Compound, Space group, System, Functional, Remark, Result, experiment
Eu5Pd2(001) surface, C2/c, 11.4 Å thick film, DFT (r2SCAN), -, net magnetic moment 5.26 μB/atom, -
HfNb2N, P4/nmm, -, HLE17, -, density of states within about 0.2 eV of the Fermi level 0.877 states/eV per atom, -
Fe5Sn(10-10) surface, P-3m1, 3.5 Å thick film, DFT-PBEsol, -, work function 3.99 eV, -
H4Al2Si2O9, P1, "free-standing 2D crystal, 1 monolayer", PET-MAD-S 1.6+D3(BJ) (machine-learned potential), -, cleavage energy 0.53 J/m2, -
Y3Pd12In, P4/mmm, "neutral yttrium vacancy defect (VY) (site 1 of 2), pure-element reservoirs, 32-atom supercell", BEEF-vdW, doubtful: it includes the strain energy of another functional's geometry, formation energy 4.60 eV, -
Ge9C, Imm2, -, DFT (r2SCAN), -, formation energy 0.21 eV/atom, -
YRuCo2Ga4, R-3m, -, hybrid DFT (HSE06), -, density of states within about 0.4 eV of the Fermi level 0.336 states/eV per atom, -
Zr3NbC4, Cmmm, "boron-on-carbon substitution (BC) (next to 2 Nb and 4 Zr), 12.5% B doping", DFT (r2SCAN), -, lattice constant a 6.608 Å; lattice constant b 9.330 Å; lattice constant c 3.298 Å; mean distance from the doped site to its 6 nearest neighbours 2.352 Å; change in volume per atom 1.269 %, -
Nb3As2P(010) surface, Imm2, 15.2 Å thick film, DFT-PBEsol, -, work function 4.65 eV, -
Ba5ZnIn2, -, "(010)-oriented slab, ~7 Å thick, indexed on the ordered crystal's axes, outermost Ba replaced by Ca", DFT (r2SCAN), -, work function 2.76 eV, -
Nb4AgSnC2, P-6m2, "(11-20) surface, 6.3 Å film", HISS, doubtful: it includes the strain energy of another functional's geometry, surface energy 2.26 J/m2, -
LiBa2AgP2(11-20) surface, P-6m2, 4.4 Å thick film, DFT (r2SCAN), -, surface energy 0.63 J/m2, -
CsKH2Br4, I422, -, hybrid DFT (HSE06), -, energy of mixing from KHBr2 and CsHBr2 in the I4/mcm structure 11.94 meV/atom, -
ordered Ti2Ge0.5Si0.5, P4/mcc, -, hybrid DFT (HSE06), -, density of states within about 0.4 eV of the Fermi level 0.362 states/eV per atom, -
Sc5Ir4Pd, P4/mmm, -, DFT-PBEsol, -, lowest optical phonon at the zone centre (negative if imaginary) 48.79 cm⁻¹, -
ordered Sc0.5Ga0.25Al0.25N, C2/m, -, r2SCAN+SOC, doubtful, mean electron effective mass 0.46 m_e, -
Sc2SbAsS6, Pm, -, DFT (LDA), -, mean electron effective mass 0.71 m_e, -
Y6Sb5Se(010) surface, C2/m, 12.8 Å thick film, DFT-PBEsol, -, surface energy 1.18 J/m2, -
La4AgGa, P4/mcc, -, vdW-DF3-opt2, -, density of states within about 0.4 eV of the Fermi level 1.322 states/eV per atom, -
MoGeO2, R-3m, "(11-20) surface, 4.2 Å film", BLYP, -, work function 3.40 eV, -
MgCd2Zn3Te6, Pmm2, "neutral cadmium on the tellurium site (CdTe) (site 3 of 6), pure-element reservoirs, 24-atom supercell", PET-OMat-S (machine-learned potential), -, formation energy 2.92 eV, -
antifluorite Li2S, Fm-3m, "(110) surface, 12.0 Å film", HSE06@PBE, -, ionization energy 6.10 eV, -
SrCu3, R-3m, -, DFT-PBEsol, -, volume 19.3 Å³/atom, -
Ge3Si2C, P3m1, -, r2SCAN+D3(BJ), -, density of states within about 0.4 eV of the Fermi level 0.090 states/eV per atom, -
TaPd7, C2/m, "silver-on-palladium substitution (AgPd) (next to 8 Pd and 4 Ta), 1 in every 28 substituted", DFT (r2SCAN), -, lattice constant a 5.615 Å; lattice constant b 5.614 Å; lattice constant c 8.194 Å; mean distance from the doped site to its 12 nearest neighbours 2.766 Å; change in volume per atom 0.499 %, -
Ca3Ga3Si2TaO14, P321, -, DFT (r2SCAN), -, lattice constant a 8.105 Å; lattice constant c 4.978 Å, "a = 8.098, c = 4.977 Å (single crystal, 100 K, single-crystal X-ray diffraction)"
CdI2-type ZrTe2, -, -, r2SCAN+rVV10, -, density of states within about 0.4 eV of the Fermi level 0.250 states/eV per atom, -
ordered Hf1.5Zr0.5Fe2Cu, P1, -, PET-OMat-S (machine-learned potential), -, bulk modulus 146 GPa, -
ordered Hg0.2Mg0.7Zn0.1Se0.2Te0.8, Cm, -, DFT-PBEsol, -, mean distance from Zn to its 4 nearest neighbours 2.620 Å; mean distance from Mg to its 4 nearest neighbours 2.744 Å, -
Y2ScAg3S6, P31m, -, WC, doubtful, mean electron effective mass 1.06 m_e, -
NaAg11Sb4O16, P2, -, DFT (r2SCAN), -, mean electron effective mass 0.41 m_e, -
Ca2Cu4GaSi3, P-4m2, "neutral Si vacancy (4-fold site), 30-atom cell", vdW-DF-cx, -, density of states within about 0.4 eV of the Fermi level 0.421 states/eV per atom, -